Computed values

According to GGA-PBE, Zn3Mn (#123) (ε_biax = -0.8% in the (001) plane) has a density of electronic states g(E) within roughly 0.4 eV on either side of the Fermi level of 0.436 states/eV per atom, a max. atomic spin moment ms of 2.746 μB, an E_strained − E_unstrained of 0.852 meV atom⁻¹ and a direction-averaged in-plane stress σip (positive for tension) of -1.026 GPa. In the lab, unstrained Zn3Mn (α) shows an ordered moment of 2.5 μB (for Mn, neutron diffraction).
At the PBEsol+SOC level, Al6Cu6Y (#71) shows a density of electronic states g(E) within roughly 0.4 eV on either side of the Fermi level of 0.280 states/eV per atom.
At the MS2 level, Ga6N5P (#156) shows a density of electronic states g(E) within roughly 0.4 eV on either side of the Fermi level of 0.038 states/eV per atom.
At the GGA-PBE level, Ti6CN5 (C2/m) shows a density of electronic states g(E) within roughly 0.4 eV on either side of the Fermi level of 0.360 states/eV per atom.
At the GGA-PBEsol level, PbSi7 (Pm) shows a density of electronic states g(E) within roughly 0.4 eV on either side of the Fermi level of 0.088 states/eV per atom.
At the GGA-PBE level, CuAl2-type CrSb2 (ferromagnetic order) shows a density of electronic states g(E) within roughly 0.4 eV on either side of the Fermi level of 0.693 states/eV per atom, a spin polarisation in the vicinity of the Fermi level of 22.64 % and a max. atomic spin moment ms of 2.289 μB. In the lab, CrSb2 (orthorhombic marcasite, Pnnm) shows an ordered moment of 1.9 μB (for Cr, neutron diffraction).
According to GGA-PBE, Mo3TiS8 (#187) (ε_biax = -2% in the (0001) plane) (remark: doubtful: the average over energy may be far from the value at the Fermi level itself, and can even change the other way) has a density of electronic states g(E) within roughly 0.4 eV on either side of the Fermi level of 0.130 states/eV per atom.
According to r²SCAN, Ni9PtFeMn (#99) has a density of electronic states g(E) within roughly 0.4 eV on either side of the Fermi level of 0.826 states/eV per atom, a spin polarisation in the vicinity of the Fermi level of -60.21 % and a max. atomic spin moment ms of 3.695 μB.
At the MS2 level, Ta2Hf3Se8Te2 (#156) shows a density of electronic states g(E) within roughly 0.4 eV on either side of the Fermi level of 0.364 states/eV per atom.
At the rSCAN level, Ga2Ni9Nb (#123) (remark: doubtful) shows a density of electronic states g(E) within roughly 0.4 eV on either side of the Fermi level of 0.504 states/eV per atom.
At the GGA-PBE level, Si8C7Ge (#6) (+1% equibiaxial strain in (001), other strain components zero) shows a density of electronic states g(E) within roughly 0.4 eV on either side of the Fermi level of 0.083 states/eV per atom, an E_strained − E_unstrained of 2.738 meV atom⁻¹ and a direction-averaged in-plane stress σip (positive for tension) of 4.355 GPa.
According to LDA, Sn2ReMoS8 (#156) (ε_biax = -3% in the (0001) plane) has a density of electronic states g(E) within roughly 0.4 eV on either side of the Fermi level of 0.314 states/eV per atom.
At the rev-vdW-DF2 level, NiPtTi2Si2 (#31) (ε_biax = +0.75% in the (010) plane) shows a density of electronic states g(E) within roughly 0.4 eV on either side of the Fermi level of 0.492 states/eV per atom.
At the GGA-PBEsol level, ordered Zr0.25Ti0.75Si (#11) (+2.25% uniaxial deformation along [010], cell otherwise fixed) (remark: doubtful: the average over energy may be far from the value at the Fermi level itself, and can even change the other way) shows a density of electronic states g(E) within roughly 0.4 eV on either side of the Fermi level of 0.396 states/eV per atom.
At the GGA-PBE level, ZrTi9Ge6 (Amm2) (-1.6% biaxial strain in the (010) plane) shows a density of electronic states g(E) within roughly 0.4 eV on either side of the Fermi level of 0.718 states/eV per atom, an E_strained − E_unstrained of 6.946 meV atom⁻¹ and a direction-averaged in-plane stress σip (positive for tension) of -4.299 GPa.
According to LDA, CoNi4Si10 (C2/m) (+3% uniaxial strain along [010], other dimensions held) has a density of electronic states g(E) within roughly 0.4 eV on either side of the Fermi level of 0.256 states/eV per atom.